First-principles data

At the PET-MAD-S 1.6 (machine-learned potential) level, K2CuBiBr6 [Fm-3m, No. 225] (under 4 GPa pressure) (remark: without LO-TO splitting) shows a maximum zone-center phonon frequency (no LO-TO splitting) of 231 cm^-1.
At the GFN1-xTB (tight binding) level, Ge7Si [Pmm2, No. 25] (under biaxial strain of +3% in the (100) plane) (remark: without LO-TO splitting) shows a maximum zone-center phonon frequency (no LO-TO splitting) of 295 cm^-1.
At the MACE-MPA-0 (machine-learned potential) level, Pb2GeSi [R3m, No. 160] (remark: without LO-TO splitting) shows a maximum zone-center phonon frequency (no LO-TO splitting) of 344 cm^-1.
When Sn (diamond cubic (alpha-Sn), Fd-3m) is measured, the highest zone-centre phonon is 198 cm⁻¹ (film, 300 K, Raman spectroscopy). At the DFT (PBEsol) level, alpha-tin [Fd-3m, No. 227] (remark: without LO-TO splitting) shows a maximum zone-center phonon frequency (no LO-TO splitting) of 185 cm^-1.
At the SevenNet-0 (machine-learned potential) level, BaCaRu2O6 [Imm2, No. 44] (remark: without LO-TO splitting) shows a maximum zone-center phonon frequency (no LO-TO splitting) of 511 cm^-1.
At the SevenNet-l3i5 (machine-learned potential) level, PbLa2TiO6 [R-3, No. 148] (remark: without LO-TO splitting) shows a maximum zone-center phonon frequency (no LO-TO splitting) of 616 cm^-1.
At the r2SCAN+D3(BJ) level, GeSi3O8 [C2/m] (remark: without LO-TO splitting) shows a maximum zone-center phonon frequency (no LO-TO splitting) of 940 cm^-1.
At the MACE-MPA-0+D3(BJ) (machine-learned potential) level, BiInGa2O6 [R3, No. 146] (remark: without LO-TO splitting) shows a maximum zone-center phonon frequency (no LO-TO splitting) of 637 cm^-1.
At the DFT (PBEsol) level, ScInN2 [R-3m, No. 166] (under biaxial strain of -1% in the (0001) plane) (remark: without LO-TO splitting) shows a maximum zone-center phonon frequency (no LO-TO splitting) of 621 cm^-1.
At the DFT (LDA) level, alpha-tin monoxide [P4/nmm, No. 129] (remark: without LO-TO splitting) shows a maximum zone-center phonon frequency (no LO-TO splitting) of 472 cm^-1.
At the PET-OMAD-S (machine-learned potential) level, Cd3Al [P4/mmm] (remark: without LO-TO splitting) shows a maximum zone-center phonon frequency (no LO-TO splitting) of 210 cm^-1.
At the SevenNet-l3i5 (machine-learned potential) level, ZrSiC2 [P4/mmm] (remark: doubtful: it relaxed to a cell whose proportions differ from the given one's by over 8%; without LO-TO splitting) shows a maximum zone-center phonon frequency (no LO-TO splitting) of 729 cm^-1.
At the DFT (PBEsol) level, a sheet of GeAsSe (+2% biaxial strain in its plane) (remark: without LO-TO splitting) shows a maximum zone-center phonon frequency (no LO-TO splitting) of 317 cm^-1.
According to PET-OMAD-S (machine-learned potential), LiZrPt2 [Fm-3m] (at 4 GPa) (remark: without LO-TO splitting) has a maximum zone-center phonon frequency (no LO-TO splitting) of 391 cm^-1.
According to MACE-MPA-0 (machine-learned potential), Ru3PtIrSi5 [P4mm, No. 99] (remark: without LO-TO splitting) has a maximum zone-center phonon frequency (no LO-TO splitting) of 399 cm^-1.
At the DFT (PBEsol) level, orthorhombic barium metaplumbate (remark: without LO-TO splitting) shows a maximum zone-center phonon frequency (no LO-TO splitting) of 592 cm^-1.
Measurements on unstrained WSe2 (P63/mmc) find a highest zone-centre phonon of 310 cm⁻¹ (resonant Raman scattering). According to DFT (LDA), 2H-WSe2 [P63/mmc] (+2% biaxial strain in the (0001) plane) (remark: without LO-TO splitting) has a maximum zone-center phonon frequency (no LO-TO splitting) of 305 cm^-1.
At the PET-MAD-S 1.6 (machine-learned potential) level, Nb2F [Fmmm] (remark: without LO-TO splitting) shows a maximum zone-center phonon frequency (no LO-TO splitting) of 494 cm^-1.
Experimentally, GeSe (gamma, hexagonal layered, P63mc) has a highest zone-centre phonon of 269 cm⁻¹ (Raman spectroscopy). At the DFT (PBEsol) level, rhombohedral germanium selenide (remark: without LO-TO splitting) shows a maximum zone-center phonon frequency (no LO-TO splitting) of 123 cm^-1.
At the DFT (PBEsol) level, CsCl-type MgPd (remark: without LO-TO splitting) shows a maximum zone-center phonon frequency (no LO-TO splitting) of 247 cm^-1.
At the Stillinger-Weber (force field) level, Cd2SeS [P-4m2, No. 115] (under biaxial strain of +1.5% in the (001) plane) (remark: without LO-TO splitting) shows a maximum zone-center phonon frequency (no LO-TO splitting) of 366 cm^-1.
According to MACE-MPA-0 (machine-learned potential), BIn2N3 [P3m1, No. 156] (remark: without LO-TO splitting) has a maximum zone-center phonon frequency (no LO-TO splitting) of 1089 cm^-1.
Experimentally, HgTe (zinc blende, F-43m) has a highest zone-centre phonon of 116 cm⁻¹ (film, 1.5 K, resonant Raman scattering). At the DFT (r2SCAN) level, HgTe [P63mc] (remark: without LO-TO splitting) shows a maximum zone-center phonon frequency (no LO-TO splitting) of 134 cm^-1.
As measured, unstrained LiAlH4 (P21/c) has a highest zone-centre phonon of 1837 cm⁻¹ (Raman). According to DFT (PBEsol), lithium aluminum hydride [P-43m, No. 215] (under biaxial strain of -0.75% in the (110) plane) (remark: without LO-TO splitting) has a maximum zone-center phonon frequency (no LO-TO splitting) of 1897 cm^-1.